{"compound": "IrCo₁₁ intermetallic", "space_group": "P-62m, No. 189", "method": "SevenNet-l3i5 (machine-learned potential)", "lowest optical-branch frequency at the BZ center (negative for an imaginary mode) [cm⁻¹]": 70.00}
{"compound": "NaAgTa2N4", "space_group": "C2", "system": "C2 order", "method": "HSE", "computed E_gap [eV]": 2.79}
{"compound": "C₅OsSe₅", "space_group": "C2/c, No. 15", "method": "rVV10", "lowest optical-branch frequency at the BZ center (negative for an imaginary mode) [cm⁻¹]": 12.64}
{"compound": "RhNiCu₃Al₅ intermetallic", "space_group": "P4mm, No. 99", "method": "GGA-PBEsol", "incompressibility [GPa]": 153}
{"compound": "MoRuCo intermetallic", "space_group": "P6₃/mmc, No. 194", "system": "+1.5% uniaxial deformation along [1-100]", "method": "r²SCAN", "average Poisson strain [%]": -0.416}
{"compound": "Pt₅Cu₇ intermetallic", "space_group": "Cmmm, No. 65", "method": "r²SCAN", "Debye temperature from elastic constants [K]": 271.3}
{"compound": "Ag₃TlTiS₄ (silver thallium titanium sulfide)", "space_group": "P-43m, No. 215", "method": "RS-DDH", "computed lowest direct band-gap energy E_dir [eV]": 3.240}
{"compound": "CoNi5Al2", "space_group": "I4/mmm", "method": "PET-OMat-S (machine-learned potential)", "remark": "without LO-TO splitting", "highest-frequency Γ mode without LO–TO splitting [cm⁻¹]": 350}
{"compound": "TaW₂S₆ (tantalum tungsten sulfide)", "space_group": "Cm, No. 8", "system": "+1.6% uniaxial deformation along [010]", "method": "TPSS", "density of electronic states g(E) within roughly 0.2 eV on either side of the Fermi level [states/eV per atom]": 0.294}
{"compound": "AgHgS (silver mercury sulfide)", "space_group": "Ima2, No. 46", "method": "SCAN+rVV10", "photon energy at which the absorption coefficient reaches 10 μm⁻¹ [eV]": 1.927, "spectral reflectance at 589 nm [%]": 37.11, "index of refraction n for 589 nm light": 3.929, "imaginary refractive index (589 nm)": 0.835, "index of refraction n for 193 nm light": 1.523, "imaginary refractive index (193 nm)": 1.750}
{"compound": "VSe (vanadium selenide)", "space_group": "P6₃/mmc, No. 194", "system": "+1.6% uniaxial deformation along [1-100]", "method": "r²SCAN", "remark": "not the ground state", "average Poisson strain [%]": -0.456}
{"compound": "SbCl5", "space_group": "P21/c", "system": "at 2 GPa", "method": "r²SCAN+D4", "hole effective mass mh* harmonically averaged over directions [m_0]": 2.040}
{"compound": "La3Ga5SnO14", "space_group": "P321", "method": "r²SCAN", "hole effective mass mh* harmonically averaged over directions [m_0]": 3.237}
{"compound": "MnFePtCo", "space_group": "Imm2", "method": "MACE-MPA-0 (machine-learned potential)", "ΔHf [eV/atom]": -0.12}
{"compound": "rhombohedral LaGaO₃", "method": "MS0", "computed lowest direct band-gap energy E_dir [eV]": 4.214, "experimental value": "LaGaO3 (orthorhombic perovskite, Pnma): band gap 4.4 eV"}
{"compound": "CeRu2Sb2", "space_group": "I4/mmm", "method": "r²SCAN", "magnetic moment per atom [Bohr magnetons per atom]": 0.21}
{"compound": "Bi2AsS2", "space_group": "C2/m", "method": "LDA", "remark": "doubtful: it includes the strain energy of another functional's geometry", "ΔHf [eV/atom]": -0.27}
{"compound": "TiMnGaC", "space_group": "P-6m2", "method": "GGA-PBEsol", "computed E_gap [eV]": 0.00}
{"compound": "AgCd₂GaSe₄ (silver cadmium gallium selenide)", "space_group": "Cm, No. 8", "system": "under biaxial strain of +1% in the (010) plane", "method": "SevenNet-0+D3(BJ) (machine-learned potential)", "volume per atom [Å3/atom]": 26.9}
{"compound": "Ru₂Pt intermetallic", "space_group": "P-3m1, No. 164", "system": "at 20 GPa", "method": "r²SCAN", "magnetic moment per atom [Bohr magnetons per atom]": 0.49}
{"compound": "Rh2O3(II)-type Fe2O3", "space_group": "Pbcn", "system": "-1.5% biaxial strain in the (100) plane", "method": "GGA-PBEsol", "density of electronic states g(E) within roughly 0.4 eV on either side of the Fermi level [states/eV per atom]": 0.773, "spin polarization near the Fermi level [%]": -79.60, "maximum local spin moment [μ_B]": 0.939, "experimental value": "unstrained Fe2O3 (α, corundum, R-3c): ordered moment 5 μB (for Fe, approximate, neutron diffraction)"}
{"compound": "TlGeSbBr6", "space_group": "P312", "method": "PET-OMAD-S (machine-learned potential)", "lowest optical-branch frequency at the BZ center (negative for an imaginary mode) [cm⁻¹]": 16.20}
{"compound": "NbNi5", "space_group": "F-43m", "method": "TM", "volume per atom [Å3/atom]": 11.5}
{"compound": "TiNb3SSe7", "space_group": "P3m1", "method": "rVV10", "ΔHf [eV/atom]": -0.90}
{"compound": "MoO3", "space_group": "Cmcm", "system": "-1% uniaxial strain along [010]", "method": "HSE", "computed E_gap [eV]": 1.10, "experimental value": "unstrained MoO3 (Pnma): optical gap 3.05 eV (approximate)"}
{"compound": "ScCo₂ intermetallic", "space_group": "Fd-3m, No. 227", "method": "HISS", "remark": "doubtful", "volume per atom [Å3/atom]": 14.3, "experimental value": "volume 13.63 Å³/atom (diffraction)"}
{"compound": "YCr₂Si₂ (yttrium chromium silicide)", "space_group": "I4/mmm, No. 139", "system": "under biaxial strain of -2% in the (001) plane", "method": "GGA-PBEsol", "magnetic moment per atom [Bohr magnetons per atom]": 0.00}
{"compound": "Cu₂HgSiSSe₃", "space_group": "Cm, No. 8", "method": "r²SCAN", "mean Hg-site bond distance (CN = 4) [Å]": 2.667}
{"compound": "ZnHfO3", "space_group": "R-3", "system": "at 6 GPa", "method": "r²SCAN", "unit-cell parameter a [Å]": 5.285, "cell length c [Å]": 13.79, "volumetric mass density [g cm⁻³]": 8.718, "average nearest-neighbour interatomic distance [Å]": 2.012}
{"compound": "SnHg₂STe₂", "space_group": "P3m1, No. 156", "method": "PET-MAD-S 1.6 (machine-learned potential)", "remark": "without LO-TO splitting", "highest-frequency Γ mode without LO–TO splitting [cm⁻¹]": 204}
{"compound": "Y6PdIn2", "space_group": "P-62m", "method": "MACE-MPA-0 (machine-learned potential)", "volume per atom [Å3/atom]": 28.4}
{"compound": "Mn₃Ga₅ intermetallic", "space_group": "Pmmm, No. 47", "method": "GGA-PBEsol", "magnetic moment per atom [Bohr magnetons per atom]": 0.94}